First-principles data

| Crystal | Symmetry | Case | Functional | Remark | Result | observed |
|---|---|---|---|---|---|---|
| tetragonal BaPbO3 | I4/mcm | - | MACE-MPA-0 (machine-learned potential) | - | formation enthalpy -1.85 eV per atom | - |
| LiZnAs | P4/nmm | - | PET-MAD-S 1.6 (machine-learned potential) | - | single-crystal elastic constant C44 29.13 GPa; isotropic Poisson ratio (VRH) 0.280; polycrystalline P-wave velocity 4.134 km s⁻¹; transverse acoustic velocity v_T in polycrystalline form 2.286 km s⁻¹; elastic-constant Debye temperature T_D 293.9 K | - |
| K4Pd2S3O3 | Cm | - | BLYP | - | theoretical E_gap 0.61 eV | - |
| Ca4MgAg | P4/mmm | - | DFT (r2SCAN) | - | ρλ product along [001] 16.38 10⁻¹⁶ Ω m² | - |
| Li5Se | P-62m | - | DFT (r2SCAN) | - | formation enthalpy -0.48 eV per atom | - |
| MgAl2O4 spinel | - | under uniaxial strain of +2% in the [110] direction | HSE06+BSE | - | real part of the complex refractive index at 589 nm with excitonic effects 1.781 | unstrained MgAl2O4 (Fd-3m): refractive index = 1.718 (powder, at 589 nm, grain immersion) |
| SnGe2Si5 | R3m | - | hybrid DFT (HSE06) | doubtful: it includes the strain energy of another functional's geometry | formation enthalpy 0.09 eV per atom | - |
| Hf6Ga2C | P4/mmm | fixed Ti6Ga2C cell | hybrid DFT (HSE06) | - | DOS near E_F (about ±0.2 eV) 0.480 states/eV per atom | - |
| Sr6GeO8 | Fm-3m | - | DFT (PBEsol) | - | hole eff. mass (directional harmonic avg.) 1.250 m₀; shear modulus (VRH average) 57.47 GPa; polycrystalline Young's modulus (Hill) 143.8 GPa; single-crystal elastic constant C11 183.3 GPa; single-crystal elastic constant C12 52.99 GPa | - |
| Zn4Se3Te | R3m | - | Stillinger-Weber (force field) | - | bulk modulus K 76 GPa | - |
| Cu2SiS2Te | Imm2 | - | hybrid DFT (HSE06) | - | lattice parameter a 3.902 Å; b lattice parameter 11.29 Å; length of lattice vector c 5.593 Å; mass per unit volume 4.676 g/cm³; average nearest-neighbour interatomic distance 2.258 Å; average distance d_avg from Te to the 4 nearest atoms 2.596 Å | - |
| Cu2Sb-type MnAlGe | P4/nmm | +2% uniaxial deformation along [001], cell otherwise fixed | r²SCAN+rVV10 | - | DOS near E_F (about ±0.2 eV) 0.325 states/eV per atom; spin polarization P close to the Fermi level 48.80 %; largest local magnetic moment (spin contribution) 2.640 Bohr magnetons; total energy per atom referenced to zero strain 5.013 meV per atom; σ_uniaxial (tensile > 0) 5.092 GPa | unstrained MnAlGe (Cu2Sb type, P4/nmm): ordered moment = 1.7 μB (for Mn, M(I) site) |
| Rb2TeS2 | Cmc21 | (001) in-plane biaxial strain of +3%, no out-of-plane cell relaxation | DFT (PBEsol) | - | lowest Γ-point phonon frequency excluding acoustic modes (imaginary reported as negative) 39.23 cm-1 | - |
| NbPd5Zn | P4/mmm | - | PET-OMat-S (machine-learned potential) | - | shear modulus (VRH average) 58.17 GPa; polycrystalline Young's modulus (Hill) 153.8 GPa; single-crystal elastic constant C11 228.7 GPa; single-crystal elastic constant C12 109.9 GPa; single-crystal elastic constant C13 118.6 GPa; single-crystal elastic constant C33 160.9 GPa | - |
| Ca2SiO4 | Pbam | - | mBJ | - | hole eff. mass (directional harmonic avg.) 2.463 m₀ | - |
| W3Rh5 | Amm2 | at a pressure of 4.5 GPa | DFT (PBEsol) | - | atomic volume 14.0 A^3/atom | - |
| K3Bi3Te2SSe3 | Cm | - | PET-MAD-S 1.6 (machine-learned potential) | - | atomic volume 32.3 A^3/atom | - |
| BiSeBr | P21/m | fixed BiTeBr cell | evGW0@r²SCAN | - | theoretical E_gap 2.35 eV | unstrained BiSeBr (Pnma): optical gap = 1.5 eV (light polarised E parallel to c) |
| full-Heusler TaFe2Al | - | - | DFT (PBEsol) | - | atomic volume 12.5 A^3/atom | - |
| Pb4Sn2SeSTe4 | C2 | - | r²SCAN+rVV10 | doubtful: the gap is so narrow that the bands may be inverted | electron effective mass m* 0.14 m₀ | - |
| Zn2BiSbO6 | R-3 | - | DFT (r2SCAN) | without LO-TO splitting | highest phonon wavenumber at q = 0 (without LO–TO splitting) 660 cm-1 | - |
| La4NiIr3 | Pm | - | PET-OMat-S (machine-learned potential) | - | atomic volume 29.8 A^3/atom | - |
| BiSb3S6 | Cm | at a pressure of 0.5 GPa | DFT (LDA) | - | theoretical min. direct gap 0.191 eV | - |
| CaAu2O4 | I41/a | - | hybrid DFT (HSE06) | - | theoretical min. direct gap 3.335 eV | - |
| Ca2SnO4 | Pbam | - | DFT (r2SCAN) | - | static ε_r 11.7 | - |
| InAl3P3N | P3m1 | - | hybrid DFT (HSE06) | - | formation enthalpy -0.50 eV per atom | - |
| Ta2V2WCr | P4mm | - | DFT (r2SCAN) | - | DOS near E_F (about ±0.4 eV) 1.066 states/eV per atom; ω_max(Γ) of the simulation cell 299.7 cm-1; mixing energy relative to Ta4WCr and V4WCr in the P4/mmm structure 20.45 meV per atom | - |
| K2AlH5 | P4/mmm | - | vdW-DF3-opt1 | - | formation enthalpy -0.33 eV per atom | - |
| YMoN3 | Ama2 | - | DFT (r2SCAN) | - | theoretical min. direct gap 1.600 eV | - |
| Pd2Ni | I4/mmm | under uniaxial strain of +3% in the [001] direction | hybrid DFT (HSE06) | - | theoretical E_gap 0.00 eV | - |
| Mo3Ta2NbC6 | P-3m1 | - | PET-OMAD-S (machine-learned potential) | - | single-crystal elastic constant C44 193.1 GPa; isotropic Poisson ratio (VRH) 0.296; polycrystalline P-wave velocity 6.951 km s⁻¹; transverse acoustic velocity v_T in polycrystalline form 3.742 km s⁻¹; elastic-constant Debye temperature T_D 566.8 K | - |
| TaNb5Co2 | I4/mmm | - | hybrid DFT (HSE06) | - | formation enthalpy 0.20 eV per atom | - |